Calculated properties

formula & symmetry & case & experimental value & functional & theoretical band gap [eV] \\
\hline
MgHg5ZnTe7 & R3m & - & - & HSE06 & 0.4 \\
Y8Si5C & I-4, no. 82 & +2.4% biaxial strain in the (001) plane, other dimensions held & - & PBEsol & 0.0 \\
NaInSTe & Cc, no. 9 & - & - & DD-r2SCANH & 3.0 \\
PtSi2 & Fm-3m, no. 225 & - & - & HISS & 0.0 \\
Ta2O5 (tantala) & Cmmm, no. 65 & started as P2/m & Ta2O5 (phase not stated): band gap = 3.9 eV & r2SCAN & 2.7 \\
NaLi2Ta3O6 & Cm, no. 8 & - & - & HSE06 & 2.6 \\
TaNbMo & Imma, no. 74 & on the lattice of ZrNbMo & - & HSE06 & 0.0 \\
Au2MnGeSe4 & I-42m, no. 121 & - & - & HSE06 & 0.0 \\
SnTi2S5Se & Cm & - & - & rVV10 & 0.2 \\
PtIn6 & P4/mmm, no. 123 & - & - & BEEF-vdW & 0.0 \\
ZnSbInS4 & Imma, no. 74 & - & - & HSE06 & 0.9 \\
Sc3InN4 & Pm-3m, no. 221 & at 6 GPa & - & PBEsol & 0.3 \\
3R-WS2 & R3m & +2.4% uniaxial strain along [11-20] & unstrained WS2 (3R, R3m): optical gap = 2.07 eV & HSE06+D3(BJ) & 1.5 \\
RbK3Na2P2 & P3m1, no. 156 & on the lattice of RbK3Na2As2 & - & r2SCAN & 0.6 \\
Ru5PdSi4 & P4/mmm, no. 123 & - & - & HISS & 0.0 \\
CdZnSe2 & Pmn21, no. 31 & - & CdZnSe2 (alloy, F-43m): band gap = 2.1 eV (experimental value quoted from Adachi's 2009 compilation) & HSE03 & 1.6 \\